Simulation summary

GGA-PBEsol run on (1 0 0) monoclinic ordered Hf₀.₅Zr₀.₅O₂ surface in No. 4, 10.1-Å-thick slab finished: mean distance to the nearest neighbour = 2.052 Å, distance between the film's outermost nuclei = 9.263 Å, shortest distance between two atoms = 1.946 Å
GGA-PBEsol run on Ge1 Ru1 Ti1, (001) surface slab, ≈12-Å-thick layer, indices in the ordered crystal's lattice basis finished: work function = 3.92 eV
SevenNet-l3i5+D3(BJ) (machine-learned potential) run on W3S4Se2 in P3m1, neutral S vacancy (site 1 of 4), 36-atom cell, from the pure elements finished: defect formation energy = 3.30 eV
SevenNet-l3i5 (machine-learned potential) run on rhombohedral Al1 In1 Mg1 O4 in No. 160 finished: elastic constant C44 = 64.12 GPa, Poisson's ratio (Hill average) = 0.321, longitudinal speed of sound in a polycrystal = 7.016 km/s, transverse speed of sound in a polycrystal = 3.604 km/s, elastic Debye temperature = 531.8 K
GGA-PBE run on corundum-type In2O3 in R-3c, Pb substituting for In, 1 in 12 (remark: doubtful) finished: net spin moment of the cell = 0.400 μB, largest spin moment on one atom = 0.092 μB
PBE0 run on rhombohedral ordered Al₀.₅In₁.₅S₃ in No. 146, substitutional Pb on the Al site, site fraction 1/4 (remark: doubtful) finished: calculated widest gap near the Fermi level = 0.722 eV
GGA-PBE run on trigonal Al3 Ga4 In1 O12 in No. 164 finished: density = 5.230 g/cm³, mean distance to the nearest neighbour = 1.968 Å, lattice constant a = 3.186 Å, lattice constant c = 24.08 Å, mean distance from In to its 6 nearest neighbours = 2.176 Å, mean distance from Al to its 6 nearest neighbours = 2.051 Å
PBE+D3(BJ) run on NbW2MoSe8 in Pmm2, Cl substituting for Se (site 1 of 4), 1 in 16 finished: substitution energy = 0.31 eV
PBE+D3(BJ) run on monoclinic ordered SnS₁.₅Se₀.₅ in No. 6, 2D sheet, thickness of 2 layers (remark: doubtful) finished: electron affinity = 5.13 eV
PBE+rVV10L run on AlCu in R-3m, (10-10) surface, 7.1 Å film finished: density of states within about 0.2 eV of the Fermi level = 0.286 states/eV per atom
PET-OMat-S (machine-learned potential) run on orthorhombic Ga1 Li1 S1 Se1 in No. 31 (remark: without LO-TO splitting) finished: top optical phonon = 379 cm⁻¹
r²SCAN run on orthorhombic tungsten(VI) oxide in No. 63 finished: lattice constant a = 5.468 Å, lattice constant b = 5.495 Å, lattice constant c = 7.480 Å
r²SCAN run on (112̄0) trigonal C4 Si3 Ti1 surface in No. 156, 6.3-Å-thick slab finished: ionization potential = 5.04 eV
GGA-PBEsol run on (1 0 0) tetragonal As2 Cu1 Mn1 Sr1 surface in No. 119, 4.0-Å-thick slab finished: work function = 4.08 eV
B3LYP run on orthorhombic lanthanum scandate finished: calculated smallest direct gap = 6.166 eV [observed: band gap 6.0 eV (onset of optical conductivity)]
GGA-PBEsol run on trigonal Ba3 Ca1 O9 Ru2 in No. 164 finished: lattice constant a = 5.756 Å, lattice constant c = 7.080 Å